Formula & Space group & System & Functional & Remark & Result & measured \\
\hline
GeSi3O8 & C2 & +1.6% biaxial strain in the (001) plane, other dimensions held & DFT (LDA) & - & m$_h$* (harmonic average over directions) 2.343 m₀; energy difference ΔE with respect to the unstrained lattice 0.863 meV/atom; average in-plane normal stress (+ tensile, − compressive) 0.783 GPa & - \\
LuAu2 & I4/mmm & - & DFT (r2SCAN) & - & electronic DOS in a window of about ±0.2 eV centered on the Fermi energy 0.307 states/eV per atom; ⟨v$_F$⟩ 7.551 10⁵ m/s & - \\
GaBN2 & R3m & - & DFT (r2SCAN) & - & cell length a 2.894 Å; length of lattice vector c 14.30 Å; crystal density 5.215 g/cm^3; mean nearest-neighbor separation 1.651 Å; shortest B nearest-neighbour distance 1.495 Å; longest B bond length in the first coordination shell 1.495 Å & - \\
Li$_2$MgPb & Fm$\bar{3}$m, no. 225 & - & PET-MAD-S 1.6 (machine-learned potential) & without LO-TO splitting & highest-frequency Γ mode without LO–TO splitting 325 cm-1 & - \\
ZrSiC2 & P3m1 & - & DFT (PBEsol) & doubtful & effective mass of electrons 0.77 m₀ & - \\
In2GaAlS6 & P-6m2 & at 0.5 GPa & DFT (r2SCAN) & - & atomic volume 20.8 A^3/atom & - \\
AlTaO4 & P-4m2 & - & rSCAN & - & calculated energy gap 3.51 eV & - \\
molybdenum trioxide & Cmcm, no. 63 & -2.4% (010) biaxial strain, out-of-plane dimension fixed & rev-vdW-DF2 & - & energy difference ΔE with respect to the unstrained lattice 21.05 meV/atom; average in-plane normal stress (+ tensile, − compressive) -10.84 GPa & - \\
GaAlNP & Pmm2, no. 25 & - & PET-MAD-S 1.6 (machine-learned potential) & - & atomic volume 15.1 A^3/atom & - \\
LaAg2 & P6/mmm & on the lattice of LaZn2 & DFT (r2SCAN) & - & electronic DOS in a window of about ±0.2 eV centered on the Fermi energy 0.677 states/eV per atom; ⟨v$_F$⟩ 4.982 10⁵ m/s & - \\
GaPN$_2$O & Cm, no. 8 & -3% biaxial strain parallel to (001) & HSE06@PBE & - & calculated energy gap 5.66 eV & - \\
potassium tetrachloropalladate(II) & P4/mmm, no. 123 & +1.5% biaxial strain parallel to (001) & DFT (LDA) & - & calculated smallest direct gap 1.398 eV & unstrained K2PdCl4 (P4/mmm): optical gap = 1.83 eV (single crystal, 8 K, optical absorption) \\